Computed values

formula & space group & case & theory & remark & result & experimental value \\
\hline
SiNbO$_{4}$ & #166 & - & MACE-MPA-0 (machine-learned potential) & - & elastic constant C11 214.2 GPa; elastic constant C12 278.9 GPa; elastic constant C13 245.5 GPa; elastic constant C33 424.1 GPa; elastic constant C44 224.1 GPa & - \\
Pb$_{3}$Si$_{5}$ & #156 & - & PET-MAD-S 1.6 (machine-learned potential) & - & volume 26.8 Å³/atom & - \\
AlTiAs$_{2}$ & #115 & - & DFT (PBE) & - & density 3.842 g/cm³; mean distance to the nearest neighbour 2.502 Å; lattice constant a 4.039 Å; lattice constant c 5.954 Å; mean distance from the As site to its 4 nearest neighbours 2.509 Å & - \\
B$_{4}$N$_{3}$As & #187 & on the lattice of B4N3P & GFN1-xTB (tight binding) & doubtful: it relaxed to a cell whose proportions differ from the given one's by over 8%; without LO-TO splitting & top optical phonon 2131 cm-1 & - \\
Cd$_{4}$HgTe$_{5}$ & #82 & - & DFT (PBEsol) & - & energy of formation -0.34 eV/atom & - \\
ZrSiO$_{4}$ & #119 & - & MACE-MPA-0 (machine-learned potential) & - & energy of formation -2.95 eV/atom & ZrSiO4 (zircon, I41/amd): formation enthalpy -2023.8 kJ/mol, or -3.4959 eV/atom (298 K) \\
Zn$_{3}$CdS$_{2}$Se$_{2}$ & #156 & - & SevenNet-l3i5 (machine-learned potential) & - & bulk modulus 58 GPa & - \\
NiPt$_{2}$Co & #156 & - & DFT (r2SCAN) & - & density of states within about 0.2 eV of the Fermi level 0.978 states/eV per atom; mean Fermi velocity 3.654 10⁵ m/s; spin polarisation near the Fermi level -62.74 %; largest spin moment on one atom 2.121 μB & - \\
Nb$_{2}$HfPb$_{3}$O$_{9}$ & #65 & - & PET-MAD-S 1.6 (machine-learned potential) & - & volume 13.6 Å³/atom & - \\
LaNbO4 & P-4m2 & - & DFT (PBE) & - & volume 12.8 Å³/atom & LaNbO4 (C2/c): volume 13.85 Å³/atom (diffraction) \\
CoNi$_{3}$Fe$_{3}$Mn & #25 & - & WC & - & density of states within about 0.4 eV of the Fermi level 1.128 states/eV per atom; spin polarisation near the Fermi level -37.90 %; largest spin moment on one atom 2.948 μB & - \\
AlBP$_{2}$ & #164 & at 1.5 GPa & r²SCAN+D4 & - & density of states within about 0.2 eV of the Fermi level 0.280 states/eV per atom & - \\
AgCo & #166 & +0.75% uniaxial strain along [0001] & EAM (force field) & - & energy relative to the unstrained cell 0.494 meV/atom; uniaxial stress, positive in tension 1.475 GPa & - \\
CTi$_{3}$O$_{8}$ & #156 & - & GFN1-xTB (tight binding) & - & hole mass (harmonic mean over directions) 2.011 m_e & - \\
PbSnSSe & - & 2D sheet, +2.25% biaxial strain in its plane & HSE06@PBE & - & calculated smallest direct gap 1.258 eV & - \\
L12 GaNi$_{3}$ & - & - & DFT (PBEsol) & - & density 9.223 g/cm³; mean distance to the nearest neighbour 2.501 Å; lattice constant a 3.537 Å; mean distance from the Ni site to its 12 nearest neighbours 2.501 Å & a = 3.582 Å (ordered Cu3Au type) \\